Calculated properties

Compound	Symmetry	System	Theory	Remark	Result	measured
S2 Se1 Te1 Zr2	-	neutral vacant sulfur site (site 1 of 2) in a sheet, 36-atom cell	DFT-PBE	-	z_max − z_min of the atomic positions 3.556 angstrom; mean radial displacement of the defect's first coordination shell (positive outward) 0.461 angstrom; maximum host-atom displacement 0.470 angstrom	-
Cs	-	slab model of the (110) surface, about 8 Å thick, with Cd for the outermost Cs	PBE+SOC	-	DOS within ~0.2 eV of EF 0.715 states/eV per atom	-
monoclinic CuF2(010) slab	-	7.0 Å film	DFT-PBEsol	-	vacuum work function 7.28 eV	-
As1 Ca1 Te3	R-3, #148	-	HSE06@PBE	-	calculated band gap Eg 1.40 eV	-
Cl10 Cs1 K1 Sn4	I422, #97	-	DFT (r2SCAN)	-	E_form -1.46 eV per atom	-
Ni1 Si2 Ti1	Pmn21, #31	-	SevenNet-l3i5 (machine-learned potential)	-	mean atomic volume 13.3 A^3/atom	-
wurtzite AlN	P63mc	(11-20) surface, 11.0 Å film	hybrid DFT (HSE06)	-	CBM depth below vacuum 2.46 eV	AlN (P63mc): electron affinity = 1.9 eV
Ge3N4	I-43d	neutral N interstitial, 28-atom cell	PBE0@PBE	doubtful	calculated largest energy gap near the Fermi level 2.101 eV	-
α-WP2	-	-	DFT-PBEsol	-	smallest interatomic separation 2.188 angstrom	-
Cd4 Mg1 Te8 Zn3	I-4m2, #119	-	PET-OMAD-S+D3(BJ) (machine-learned potential)	-	E_form -0.34 eV per atom	-
β-Sn	I41/amd, #141	substitutional aluminum, 12.5% Al	DFT-PBE	-	unit cell dimension a 5.860 angstrom; c-axis lattice parameter 3.164 angstrom; average of the 6 shortest interatomic distances from the doping site 2.966 angstrom; volume change per atom -4.376 %	-
O13 Pb4 Ru4	I-4m2, #119	-	DFT-PBE	-	DOS within ~0.4 eV of EF 0.542 states/eV per atom	-
Al1 Ga3 In1 P5	R3m, #160	-	PET-OMat-S (machine-learned potential)	-	polycrystalline shear modulus in the Voigt-Reuss-Hill approximation 43.73 GPa; Young's modulus E in the Hill approximation 109.2 GPa; elastic modulus C11 136.3 GPa; elastic modulus C12 42.76 GPa; elastic modulus C13 35.41 GPa; elastic modulus C33 152.9 GPa	-
SiO2	P6322	F substituting for O (site 2 of 2), 1 in 24	DFT-PBE	-	unit cell dimension a 5.103 angstrom; c-axis lattice parameter 8.785 angstrom; average of the 2 shortest interatomic distances from the doping site 1.929 angstrom; volume change per atom 1.890 %	-
P1 Pb1 S1 Y1	P4/mmm, #123	neutral sulfur-on-phosphorus antisite defect, 32-atom cell, from the pure elements	PET-OMAD-S (machine-learned potential)	-	defect formation energy -1.05 eV	-
Ca2 N1(11-20) slab	R-3m, #166	3.6 Å film	DFT (r2SCAN)	-	vacuum work function 2.02 eV	Ca2 N1 (R-3m): work function = 3.5 eV (photoemission)
LaYAl2O6	R32	neutral Y vacancy, 40-atom cell	DFT-PBEsol	-	calculated largest energy gap near the Fermi level 4.484 eV; calculated energy of the lowest unoccupied state relative to the highest occupied state 0.000 eV	-
Al5GaAs4Sb2	Cm	-	r2SCAN+D3(BJ)	-	me* 0.35 mₑ	-
Br9 Cs3 Pb1 Sn2	P-3m1, #164	-	vdW-DF-C09	-	E_form -1.73 eV per atom	-
Ba2 Cu1 Hg1 O4	P4/mmm, #123	neutral copper-on-mercury antisite defect, 32-atom cell, from the pure elements	DFT-PBEsol	-	defect formation energy 0.22 eV	-
C40 TaSi2(0001) slab	-	8.8 Å film	DFT-PBE	-	DOS within ~0.2 eV of EF 0.799 states/eV per atom	-
C1 Ge1 Si2(11-20) slab	P3m1, #156	6.9 Å film	optB88-vdW	-	IP 4.63 eV	-
Ge7Si	P3m1	neutral Ge vacancy (site 4 of 7), 32-atom cell, Si-rich	DFT (LDA)	doubtful: it includes the strain energy of another functional's geometry	defect formation energy 2.66 eV	-
Cu1 O2 Sn1	P4mm, #99	2D slab, 2 layers	rev-vdW-DF2	-	mean NN distance 2.021 angstrom; z_max − z_min of the atomic positions 6.050 angstrom; average spacing between neighboring layers 4.478 angstrom	-
TiMoAl4	Amm2	neutral Al vacancy (site 2 of 4), under -1% of biaxial strain in the (010) plane (on the ordered crystal's own axes), 36-atom cell	DFT-PBEsol	-	DOS within ~0.4 eV of EF 0.614 states/eV per atom	-
rutile GeO2(100) slab	P42/mnm, #136	11.1 Å film	HSE06@PBE	-	CBM depth below vacuum 5.95 eV	-
TlAlPSb	P3m1	-	PET-OMat-S+D3(BJ) (machine-learned potential)	-	mean atomic volume 28.3 A^3/atom	-
O4 Ti1 Zr1	Pmma, #51	-	DFT (r2SCAN)	-	E_form -3.49 eV per atom	O4 Ti1 Zr1 (Pbcn): formation enthalpy = -2024.1 kJ/mol, or -3.4964 eV/atom (298 K)
Al1 In1 N2	Pmn21, #31	-	HSE06@PBE	-	calculated band gap Eg 2.02 eV	Al0.5In0.5N (alloy, wurtzite, P63mc): optical gap = 2.56 eV (film, sputtered on sapphire, degenerate n-type 10^20-10^21 cm-3, Burstein-Moss shifted)
Ag3 As1 S4	P-43m, #215	substitutional silicon on the arsenic site, 1 in 4	DFT (r2SCAN)	doubtful	DOS within ~0.4 eV of EF 0.179 states/eV per atom	-
Ge1 Hf1 O8 Si1 Zr1	I-4m2, #119	-	SevenNet-l3i5 (machine-learned potential)	-	mean atomic volume 11.6 A^3/atom	-
Zn4SSeTe2	P3m1	neutral Te vacancy (site 1 of 2), 32-atom cell, from the pure elements	LAK	doubtful: it includes the strain energy of another functional's geometry	defect formation energy 2.97 eV	-